Simulation summary

O3-NaTiS2 (space group R-3m) / SevenNet-l3i5 (machine-learned potential) / cell volume per atom: 18.5 Å³/atom; vs experiment: volume = 17.87 Å³/atom (diffraction)
monoclinic Nb5CrW4 (space group No. 8) / MACE-MPA-0 (machine-learned potential) / formation energy: -0.02 eV atom⁻¹
orthorhombic FePt3Ni2 (space group No. 65), neutral Ni-on-Pt antisite (next to 2 Fe, 6 Ni and 4 Pt), 36-atom host supercell, chemical potentials taken from the elemental phases / r2SCAN / E_f: 0.38 eV
monoclinic Ca2Pt2In(010) (space group No. 15), 5.6 Å slab / HSE06 / DOS near E_F (about ±0.2 eV): 0.362 states/eV per atom
monoclinic Ag3Al (space group No. 12), substitutional Ga impurity at the Al site, 1-in-8 replacement / SevenNet-l3i5 (machine-learned potential) / substitutional energy: 0.15 eV
Cd3Tl2Sb3 (space group P-1), Pb substituting for Sb (next to 3 Cd and 1 Sb), 1 in 12 / PBEsol / unit-cell edge length a: 4.831 Å / b-axis length: 8.915 Å / length of lattice vector c: 11.96 Å / mean dopant-site bond length (CN = 4): 2.927 Å / relative change in volume per atom: 0.517 %
Ti4Nb3 (space group P21/m), neutral Nb vacancy (site 2 of 3), 28-atom cell / HSEsol / DOS near E_F (about ±0.4 eV): 1.026 states/eV per atom
trigonal CoAuAgSn2(11-20) (space group No. 156), 4.3 Å slab / HSE03 / DOS near E_F (about ±0.2 eV): 0.267 states/eV per atom / largest local spin magnetic moment μ_spin: 1.979 μB
Mg2Ga (space group P31m) / rVV10 / DOS near E_F (about ±0.4 eV): 0.350 states/eV per atom
cubic Sc2RhZn(110) (space group No. 225), 4.6 Å slab / r2SCAN / surface formation energy: 1.31 J m-2
trigonal Co7Ge3Si (space group No. 156), substitutional Cu impurity at the Co site (next to 6 Co, 2 Ge and 3 Si), 1-in-21 replacement / MACE-MPA-0 (machine-learned potential) / substitutional energy: 0.66 eV
ZrPt7Si2 (space group I4/mmm), (100) surface, 6.0 Å film / PBEsol / DOS near E_F (about ±0.2 eV): 0.603 states/eV per atom
monoclinic ordered WS1.5Se0.5 (space group No. 11), two-dimensional crystal, 1-layer / vdW-DF-cx (remark: doubtful) / VBM depth below vacuum: 5.84 eV
monoclinic CuAlSSe(010) (space group No. 9), 3.8 Å slab / HLE16 / VBM depth below vacuum: 7.43 eV
hexagonal ScNi5 (space group No. 191) / MS2 / DOS near E_F (about ±0.4 eV): 0.785 states/eV per atom / electron spin polarization in an energy window around E_F: -40.54 % / largest local spin magnetic moment μ_spin: 0.471 μB
Ca8BiSbTe4Br2 (space group C222) / HSE06 / computed band-gap energy: 1.18 eV
monoclinic Sb6S4Te5 (space group No. 8), two-dimensional crystal, 2L / HSE06+D3(BJ) (remark: doubtful) / VBM depth below vacuum: 5.09 eV
orthorhombic Pt5AuZn2 (space group No. 55), neutral Au-on-Pt antisite (site 1 of 3), supercell of 32 atoms / r2SCAN / DOS near E_F (about ±0.4 eV): 0.686 states/eV per atom
TiNb2Ru3 (space group P-3m1), (11-20) surface, 8.8 Å film / rev-vdW-DF2 / E_vac − E_F: 4.72 eV
Ni3Sn2Sb2 (space group P1), neutral Ni-on-Sb antisite (5-fold site), 35-atom cell / vdW-DF3-opt1 / DOS near E_F (about ±0.4 eV): 0.499 states/eV per atom
tetragonal FeSi2(110) (space group No. 123), 9.5 Å slab / PBEsol / surface formation energy: 1.99 J m-2
hexagonal Ba2Sr3InGa5 (space group No. 187), neutral vacant Ba site, supercell of 33 atoms / HSE06 / DOS near E_F (about ±0.4 eV): 0.556 states/eV per atom
orthorhombic LaGe5 (space group No. 71), neutral vacant La site, supercell of 24 atoms / r2SCAN / DOS near E_F (about ±0.4 eV): 0.419 states/eV per atom
TmMn2Ge2 (space group I4/mmm) / LDA+U / magnetization M: 0.95 μB/atom
Zr2Ta3WC6 (space group P-3m1) / HSE06 / DOS near E_F (about ±0.4 eV): 0.242 states/eV per atom
MoN (space group P3m1), Re substituting for Mo, 1 in 18 / r2SCAN / substitutional energy: 2.01 eV
monoclinic K2N2Cl (space group No. 12) / PET-MAD-S 1.6 (machine-learned potential) / formation energy: -1.03 eV atom⁻¹
Be2Zn3SSe4 (space group I-4m2) / HSE06 / formation energy: -0.89 eV atom⁻¹
tetragonal Sr3AlO4F (space group No. 140), substitutional Ge impurity at the Al site, 1-in-4 replacement / r2SCAN / unit-cell edge length a: 6.784 Å / length of lattice vector c: 11.30 Å / mean dopant-site bond length (CN = 4): 1.908 Å / relative change in volume per atom: 1.739 %
Ti5AlSb2 (space group C2/c), neutral Ti-on-Al antisite, 32-atom cell, from the pure elements / PET-MAD-S 1.6 (machine-learned potential) / E_f: 1.75 eV
FeCo3Al2 (space group P4/mmm), neutral Al-on-Fe antisite, 24-atom cell, from the pure elements / vdW-DF2 (remark: doubtful: it includes the strain energy of another functional's geometry) / E_f: -1.23 eV
monoclinic CuAsTe3 (space group No. 4) / HSE06 (remark: doubtful) / computed widest band gap in the vicinity of the Fermi level: 0.523 eV / computed energy gap between occupied and unoccupied states: 0.523 eV